DFT results

When PbSeTeZn (space group R3m) (on the lattice of PbSnSeTe) is calculated with SevenNet-l3i5 (machine-learned potential) (remark: without LO-TO splitting), the top zone-centre optical mode is 180 cm-1.
When AgCsF2 (space group P4/mmm) is calculated with DFT-PBEsol, the ρ_calc is 5.592 g/cm3, the mean nearest-neighbor separation is 2.711 angstrom, the cell parameter a is 3.907 angstrom, the unit-cell parameter c is 5.423 angstrom and the mean Ag-site bond distance (CN = 6) is 2.746 angstrom.
We ran PBE+U on Gd2Ge2Re3Si2 (space group P21/c) and found that its cell parameter a is 6.849 angstrom, its b-axis length is 6.818 angstrom, its unit-cell parameter c is 7.091 angstrom and its cell angle beta (conventional cell) is 111.1 deg.
When AgCsMoS4 (space group F-43m) is calculated with DFT-PBE, the calculated Eg^dir is 1.856 eV.
When NbY (space group Cm) (-3% uniaxial strain along [100], other dimensions held) is calculated with DFT-PBE, the mean nearest-neighbor separation is 2.872 angstrom, the minimum first-shell distance around Nb is 2.604 angstrom and the maximum distance from Nb to its first-shell neighbors is 3.336 angstrom.
We ran PET-OMAD-S+D3(BJ) (machine-learned potential) on MgZn2S3 (space group P3m1) (+1% biaxial strain in the (0001) plane) and found that its lowest zone-centre optic mode frequency (negative when imaginary) is 57.55 cm-1.
When LaNbO4 (space group Cmmm) is calculated with LAK, the calculated Eg^dir is 2.870 eV. In experiments on LaNbO4 (monoclinic fergusonite, C2/c), the band gap is 4.35 eV (powder, UV-vis diffuse reflectance).
We ran DFT-PBEsol on CdCu3O4 (space group Pm-3m) (remark: without LO-TO splitting) and found that its top zone-centre optical mode is 590 cm-1.
When Co3TaZr2 (space group Cm) is calculated with EAM (force field) (remark: doubtful: it relaxed to a cell whose proportions differ from the given one's by over 8%), the average volume per atom is 15.6 Å³ per atom.
We ran GLLB-SC on AlGaO6Sc2 (space group R3) (+2.4% biaxial strain in the (0001) plane, other dimensions held) and found that its calculated band gap is 6.91 eV.
When ordered W0.25Mo0.75S2 (space group Imm2) (+1.5% uniaxial strain along [100]) is calculated with PBE+D3(BJ) (remark: doubtful), the electron effective mass is 0.61 m_0.
When SrGaSnH (space group P3m1) is calculated with DFT-PBEsol (remark: without LO-TO splitting), the top zone-centre optical mode is 1187 cm-1.